Simulation summary

Task: estimate the PBEsol result for Sc3Pd2Ga (space group P4/mmm) (remark: without LO-TO splitting).
Answer: maximum zone-center phonon frequency (no LO-TO splitting) 267 cm-1

Task: estimate the SevenNet-l3i5 (machine-learned potential) result for BaIrF6 (space group R-3m, no. 166) (remark: without LO-TO splitting).
Answer: maximum zone-center phonon frequency (no LO-TO splitting) 576 cm-1

Q: What does PBEsol give for ordered Cd0.25Zn0.75Se (space group P-4m2, no. 115) (biaxial ε_∥ = +0.75%, (110) plane) (remark: without LO-TO splitting)?
A: The maximum zone-center phonon frequency (no LO-TO splitting) is 228 cm-1.

Q: What does PET-OMat-S (machine-learned potential) give for ordered In0.4Ga0.4Al0.2As (space group R3m, no. 160) (remark: without LO-TO splitting)?
A: The maximum zone-center phonon frequency (no LO-TO splitting) is 348 cm-1.

Task: estimate the r2SCAN+D3(BJ) result for ordered In0.25Ga0.75Se0.875S0.125 (space group P3m1, no. 156) (remark: without LO-TO splitting).
Answer: maximum zone-center phonon frequency (no LO-TO splitting) 319 cm-1

Task: estimate the vdW-DF2 result for NiAs-type BaO (biaxial ε_∥ = -1%, (10-10) plane) (remark: without LO-TO splitting).
Answer: maximum zone-center phonon frequency (no LO-TO splitting) 412 cm-1
Experimentally, unstrained BaO (Fm-3m) has a highest zone-centre phonon of 146 cm⁻¹ (infrared TO mode).

Q: What does rVV10 give for ordered WS1.5Te0.5 (space group P3m1, no. 156) (-1% uniaxial deformation along [11-20]) (remark: without LO-TO splitting)?
A: The maximum zone-center phonon frequency (no LO-TO splitting) is 402 cm-1.

Task: estimate the PET-OMat-S (machine-learned potential) result for Y2NiZnSi2 (space group Pmm2, no. 25) (remark: without LO-TO splitting).
Answer: maximum zone-center phonon frequency (no LO-TO splitting) 360 cm-1

Task: estimate the r²SCAN result for IrPt4 (space group I4/m, no. 87) (-2% uniaxial deformation along [110]) (remark: without LO-TO splitting).
Answer: maximum zone-center phonon frequency (no LO-TO splitting) 183 cm-1

Q: What does r2SCAN+D3(BJ) give for TiSnTaSe6 (space group P3m1, no. 156) (biaxial ε_∥ = +1%, (10-10) plane) (remark: without LO-TO splitting)?
A: The maximum zone-center phonon frequency (no LO-TO splitting) is 297 cm-1.

Task: estimate the r²SCAN result for CdBeSeTe (space group Pmm2, no. 25) (remark: without LO-TO splitting).
Answer: maximum zone-center phonon frequency (no LO-TO splitting) 458 cm-1

Q: What does PET-OMat-S (machine-learned potential) give for TaSi2 (space group Cmcm, no. 63) (remark: without LO-TO splitting)?
A: The maximum zone-center phonon frequency (no LO-TO splitting) is 412 cm-1.